According to PET-OMat-S+D3(BJ) (machine-learned potential), hexagonal SrKCO₃F (P-6m2, No. 187) (biaxially strained by -2% in the (0001) plane) has an E_strained − E_unstrained of 5.221 meV/atom and an avg. in-plane stress (+ = tension) of -2.710 GPa.
At the PBE level, tetragonal ordered W₀.₇₅Mo₀.₂₅Ge₀.₂₅Si₁.₇₅ (I4mm, No. 107) (biaxially strained by -1.5% in the (110) plane) shows a DOS within ~0.4 eV of EF of 0.139 states/eV per atom, an E_strained − E_unstrained of 10.23 meV/atom and an avg. in-plane stress (+ = tension) of -7.810 GPa.
At the r2SCAN level, orthorhombic Ga₄Na₉ (Cmcm, No. 63) shows an a of 5.340 Å, a lattice constant b of 9.252 Å, a c of 27.21 Å, a mass per unit volume of 2.401 g/cc, a mean nearest-neighbour (NN) spacing of 2.891 Å and a shortest Ga–neighbor distance in the first coordination shell of 2.390 Å.
According to HSE06@PBE, orthorhombic ordered Al₀.₂₅Ga₀.₇₅N (Pmm2, No. 25) has a computed bandgap energy of 2.44 eV. Measurements on Al0.25Ga0.75N (alloy, P63mc) find a band gap of 3.95 eV (film, 106 nm, 300 K, spectroscopic ellipsometry).
At the PBEsol level, trigonal ReVS₂Se₂ (P3m1, No. 156) shows a DOS within ~0.2 eV of EF of 0.898 states/eV per atom and a largest atomic spin magnetic moment of 0.000 μ_B.
At the r2SCAN level, rhombohedral ordered CdSe₀.₅Te₀.₅ (R3m, No. 160) shows a lowest optical phonon frequency at Γ (imaginary shown as negative) of 30.95 cm⁻¹.
At the r2SCAN level, rhombohedral Al₃BiO₆ (R3, No. 146) (remark: without LO-TO splitting) shows a highest-frequency Γ mode without LO–TO splitting of 755 cm⁻¹.
According to MACE-MPA-0 (machine-learned potential), trigonal ordered MgS₀.₂₅Se₀.₂₅Te₀.₅ (P3m1, No. 156) has a K0 of 45 GPa.
According to PBE, Sr2MoMnO6 (P4/mmm) (remark: doubtful) has a net magnetization of 0.27 μ_B/atom.
At the PBE level, trigonal Sc₂CaSi₂O₈ (P-3c1, No. 165) (-2.4% equibiaxial strain in (0001), other strain components zero) shows a mean nearest-neighbour (NN) spacing of 1.733 Å, a shortest Ca–neighbor distance in the first coordination shell of 2.362 Å and a maximum first-shell Ca–neighbour separation r_max of 2.362 Å.
According to MACE-MPA-0+D3(BJ) (machine-learned potential), hexagonal ordered In₀.₅Ga₀.₅S (P-6m2, No. 187) (remark: without LO-TO splitting) has a highest-frequency Γ mode without LO–TO splitting of 327 cm⁻¹.
At the PBEsol level, rhombohedral Nb₂TaN₃ (R32, No. 155) (biaxially strained by -3% in the (0001) plane) shows a cell volume per atom of 10.1 Å³/atom.
According to LDA, tetragonal Ni (I4/mmm, No. 139) (under 2 GPa) (remark: doubtful) has a DOS within ~0.2 eV of EF of 1.415 states/eV per atom and a spin polarization near the Fermi level of -61.40 %.
According to PBEsol, vacancy-ordered double perovskite Rb2SnCl6 (Fm-3m) (+3% uniaxial strain along [110], other dimensions held) has an E_strained − E_unstrained of 1.582 meV/atom and a uniaxial stress σ (positive in tension) of 0.550 GPa.
At the PET-MAD-S 1.6 (machine-learned potential) level, monoclinic ordered ZnSnP₁.₅As₀.₅ (C2, No. 5) (biaxially strained by +2% in the (010) plane) shows a cell volume per atom of 23.8 Å³/atom.
At the CHGNet 0.3.0+D3(BJ) (machine-learned potential) level, Hf2ZrS6 (P-3m1) shows a cell volume per atom of 22.2 Å³/atom.